r2SCAN+rVV10 run on Sr8As5S (#82) finished: volume = 29.3 Å³/atom
r2SCAN+rVV10 run on PuU2K3S6 (#12) finished: volume = 26.9 Å³/atom
r2SCAN run on RhEuGeH (#129) finished: volume = 16.8 Å³/atom
r2SCAN run on CaSO4 (#141) finished: volume = 12.4 Å³/atom [experiment: CaSO4 (Cmcm): volume = 12.73 Å³/atom (diffraction)]
r2SCAN run on Mg2PH (R-3m) finished: volume = 20.4 Å³/atom
r2SCAN run on Ir4Rh3Fe (#12) finished: volume = 13.8 Å³/atom
r2SCAN run on AuPd5 (#65) finished: volume = 15.4 Å³/atom
r2SCAN run on Sn2Na4Si3O12 (#167) finished: volume = 12.3 Å³/atom
r2SCAN run on MgRb2O2 (#72) finished: volume = 18.9 Å³/atom
r2SCAN run on Y6Pt13Ga4 (Im-3m) finished: volume = 18.6 Å³/atom [experiment: volume = 18.33 Å³/atom (293 K, diffraction)]
r2SCAN+rVV10 run on BaPuO8Te2 (#12) finished: volume = 16.7 Å³/atom
r2SCAN+U run on VGa2NiO6 (#15) finished: volume = 10.7 Å³/atom